HfLuHO3 [P-1] by HSE → calculated least direct gap 5.18 eV
Nb3Na2SbO11 [C2/m], spin polarization neglected by r²SCAN → calculated least direct gap 2.32 eV
copper indium phosphorus selenide [P31c] by HSE → calculated least direct gap 1.65 eV
plumbous oxide [I4/mmm] by HSE → calculated least direct gap 2.64 eV; vs experiment: PbO (P4/nmm): smallest direct gap = 2.84 eV (300 K, optical absorption)